Mn3Zn11 in Immm, -2% biaxial strain in the (001) plane
functional: r²SCAN
remark: doubtful
strain energy: 7.579 meV per atom
mean in-plane stress (negative in compression): -4.224 GPa

Cr$_2$CdC in #8, spins 120° spiral
functional: r²SCAN
remark: doubtful
highest spin moment of any atom: 1.897 Bohr magnetons
total energy with respect to the solution started from parallel spins: -87.01 meV per Cr atom

Sr$_2$In in #189
functional: HSE06
remark: doubtful
mean density of states in a window of roughly ±0.2 eV centred on E$_F$: 0.556 states/eV per atom

V$_6$MoFe in #123, +0.8% biaxial strain in the (001) plane
functional: r²SCAN
unit cell dimension a: 4.213 Å
lattice parameter c: 5.930 Å
density ρ: 7.216 g/cm³
mean nearest-neighbor separation: 2.563 Å
d$_{min}$(V–first shell): 2.549 Å
largest V–ligand distance in the first coordination shell: 3.058 Å

Ni$_4$Cu$_5$Sn$_3$ in #156
functional: OFR2
calculated bandgap: 0.00 eV

ordered KInS$_{1.5}$Te$_{0.5}$ in #5, -1% biaxial strain in the (010) plane
functional: HSE06
V/N: 32.1 Å3/atom

NiP (nickel monophosphide) in #63
functional: PBEsol
V/N: 12.1 Å3/atom
experiment: NiP (Pbca): volume 12.72 Å³/atom (diffraction)

MoNO5 in C2/c, at 4 GPa
functional: PBEsol+DMFT
largest long-lived d-shell local moment in the paramagnetic state: 0.694 Bohr magnetons
max. d-shell μ$_{inst}$: 1.675 Bohr magnetons
quasiparticle mass enhancement: 1.963

SrMgGa4 in P-6m2
functional: PET-OMat-S (machine-learned potential)
bulk modulus: 34 GPa

O2BrF in Cc
functional: HSE06+D3
unit cell dimension a: 9.218 Å
unit cell dimension b: 5.263 Å
lattice parameter c: 6.493 Å
density ρ: 3.136 g/cm³
mean nearest-neighbor separation: 1.648 Å
β (conventional cell): 118.3 deg

MnFe$_8$Pd$_2$Ni in #25, +1.2% uniaxial strain along [001]
functional: PBEsol
remark: doubtful
magnetic moment per atom: 1.33 μB per atom

Ac2SeH4 in R-3m, on the lattice of Ac2SH4
functional: HSE06
calculated minimum direct band gap: 3.560 eV
arithmetic mean of the Voigt and Reuss shear moduli: 43.00 GPa
Hill Young's modulus E$_H$: 108.7 GPa
stiffness matrix element C11: 153.1 GPa
stiffness matrix element C12: 48.45 GPa
stiffness matrix element C13: 38.10 GPa

BNH$_2$ in #96, at 1 GPa
functional: rVV10
average electron effective mass: 1.44 mₑ

LiNbFeSn in #216, -0.5% biaxial strain in the (001) plane
functional: WC
calculated bandgap: 0.59 eV

RbLiTeBr$_4$Cl$_2$ in #5
functional: HSE06
remark: doubtful
hole conductivity effective mass (directional harmonic mean): 4.032 mₑ

TaPt$_3$S$_3$Se$_5$ in #156
functional: HSE06+D3(BJ)
mean density of states in a window of roughly ±0.4 eV centred on E$_F$: 0.242 states/eV per atom

CeAgAuGa$_2$ in #129
functional: PBEsol
V/N: 19.8 Å3/atom

Cl (chlorine) in #61, at 6 GPa
functional: r2SCAN+rVV10
remark: doubtful
average electron effective mass: 0.87 mₑ

MnTaSe$_3$ in #11
functional: HSEsol
magnetic moment per atom: 0.01 μB per atom

MnFe$_4$Co$_2$Ni in #139
functional: r²SCAN
mean density of states in a window of roughly ±0.2 eV centred on E$_F$: 0.580 states/eV per atom
spin polarization P close to the Fermi level: -41.17 %
arithmetic mean of the Voigt and Reuss shear moduli: 94.38 GPa
Hill Young's modulus E$_H$: 241.2 GPa
stiffness matrix element C11: 267.9 GPa
stiffness matrix element C12: 140.2 GPa

Ni$_7$Ag$_4$ in #12, on the lattice of Pt7Ag4
functional: PBEsol+DMFT
largest long-lived d-shell local moment in the paramagnetic state: 0.633 Bohr magnetons
max. d-shell μ$_{inst}$: 1.040 Bohr magnetons
quasiparticle mass enhancement: 3.413

BaMgSeSO$_8$ in #146, at 7.5 GPa
functional: HSE06+BSE
E$_b$ (lowest direct exciton): 1.952 eV
energy of the first bright exciton: 5.878 eV
589 nm refractive index with excitonic contributions included: 1.781

Hf$_2$ZrO in #9, +1% biaxial strain in the (001) plane
functional: HISS
calculated bandgap: 0.00 eV

Na$_3$Ba$_3$Sb$_2$Bi in #189, at 3 GPa
functional: r²SCAN
hole conductivity effective mass (directional harmonic mean): 0.264 mₑ

trirutile Ta$_2$VO$_6$, +2% biaxial strain in the (100) plane
functional: LAK
remark: not the ground state
highest spin moment of any atom: 2.510 Bohr magnetons

fluorite-type AuIn$_2$, -1.5% biaxial strain in the (110) plane
functional: r²SCAN
V/N: 23.4 Å3/atom
experiment: unstrained AuIn2 (Fm-3m): volume 22.91 Å³/atom (diffraction)

Pb2HfNbO6 in P4/mmm
functional: LDA
remark: doubtful: it includes the strain energy of another functional's geometry
formation energy from the elements: -2.58 eV per atom

ZnSb2O6 in C2/m
functional: PET-OMat-S (machine-learned potential)
V/N: 12.8 Å3/atom
experiment: ZnSb2O6 (P42/mnm): volume 11.19 Å³/atom (diffraction)

Fe$_2$ZnAl in #139, spins ferromagnetic
functional: WC
magnetic moment per atom: 1.03 μB per atom

ordered TiP$_{0.5}$Sb$_{0.5}$ in #194, +2% uniaxial strain along [11-20], other dimensions held
functional: r²SCAN
mean nearest-neighbor separation: 2.552 Å
d$_{min}$(Sb–first shell): 2.827 Å
largest Sb–ligand distance in the first coordination shell: 2.838 Å

MgCd$_2$Zn$_4$Te$_7$ in #160, +1.5% biaxial strain in the (0001) plane, other dimensions held
functional: PBEsol
hole conductivity effective mass (directional harmonic mean): 0.216 mₑ
strain energy: 3.899 meV per atom
mean in-plane stress (negative in compression): 1.448 GPa

In$_3$BP$_4$ in #38
functional: PBEsol
V/N: 21.5 Å3/atom